{"compound": "C1 N2 Zn1", "space_group": "I-42d", "method": "DFT (r2SCAN)", "volume [Å³ per atom]": 13.1, "experimental value": "volume 13.16 Å³/atom (293 K, diffraction)"}
{"compound": "C1 P1 Ta8 Te8", "space_group": "P422", "method": "a learned potential, on a structure that the potential relaxed and DFT didn't", "V_MLIP (MLIP-relaxed geometry, not DFT-relaxed) [Å³ per atom]": 27.91, "ΔE_f with both energy and relaxation from an ML potential instead of DFT [eV/atom]": -0.412, "MLP-predicted formation energy with respect to competing phases for a structure relaxed by the MLP only, without DFT [meV atom⁻¹]": 165}
{"compound": "CuNiMn2O6", "space_group": "R3", "method": "r2SCAN+U", "largest local moment [μ_B]": 2.60, "J_s [T]": 0.37, "energy gain of the FM state over the most stable alternative spin configuration [meV per magnetic atom]": -92}
{"compound": "Al1 Ga1 Pt1", "space_group": "F-43m", "system": "wavelength: 633, thickness: 10", "method": "PBEsol, for the best-conducting or the mean polarisation", "remark": "above a zero of ε1 at 2.75 eV that is too damped to count", "lowest plasmon energy for the most conductive or the average polarisation [eV]": 16.15}
{"compound": "AgSbF6", "space_group": "R-3", "method": "DFT (r2SCAN)", "net spin moment [μB/atom]": 0.00}
{"compound": "TaVC", "space_group": "P3m1", "method": "DFT (r2SCAN)", "calculated E_g [eV]": 0.00}
{"compound": "Y2Pd6B", "space_group": "Fm-3m", "method": "DFT (PBEsol)", "calculated density [g/cm3]": 9.67, "density of states at the Fermi level [per eV per atom]": 1.11}
{"compound": "Au1 Cs2 Cu1 S3", "space_group": "Pmma", "method": "DFT (r2SCAN)", "formation enthalpy [eV/atom]": -0.76}